DFT results

Calculations on BaMnPdAs₂ [No. 129] with r2SCAN yield a volume of 22.1 Å³/atom.
With r²SCAN+U, we obtain for Ca₂CrWO₆ [No. 2] a volume of 11.4 Å³/atom.
Calculations on BiCdO₂Cl [No. 38] with r²SCAN+rVV10 yield a volume of 18.8 Å³/atom. Measurements on BiCdO2Cl (P21/m) find a volume of 18.65 Å³/atom (293 K, diffraction).
With r2SCAN, we obtain for TbBS3 [P63/m] a volume of 22.8 Å³/atom. Experiment gives TbBS3 (Pna21) a volume of 19.09 Å³/atom (298 K, diffraction).
Calculations on WCo₃B₄ [No. 6] with r2SCAN yield a volume of 8.5 Å³/atom.
Calculations on RbMg₂Se₂Br [No. 44] with r²SCANh yield a volume of 30.5 Å³/atom.
With r2SCAN, we obtain for L12 TiAl₃ [No. 221] a volume of 15.5 Å³/atom.
With r²SCAN+rVV10, we obtain for KAgI₂ [No. 33] a volume of 36.8 Å³/atom.
Calculations on Ag₂TcI₆ [No. 148] with HSE06+D3 yield a volume of 31.4 Å³/atom.
With r²SCAN+rVV10, we obtain for TaOF3 [R3m] a volume of 16.2 Å³/atom.
With PBE, we obtain for Ba₃Lu₄O₉ [No. 146] a volume of 16.5 Å³/atom. Measurements on it find a volume of 16.24 Å³/atom (diffraction).
With r²SCAN+rVV10, we obtain for MnI₂·4H₂O [No. 83] a volume of 14.3 Å³/atom.